Task: estimate the DFT (LDA) result for KInSe2 [I4/mcm].
Answer: atomic volume 26 A^3/atom
In the lab, KInSe2 (C2/c) shows a volume of 31.17 Å³/atom (diffraction).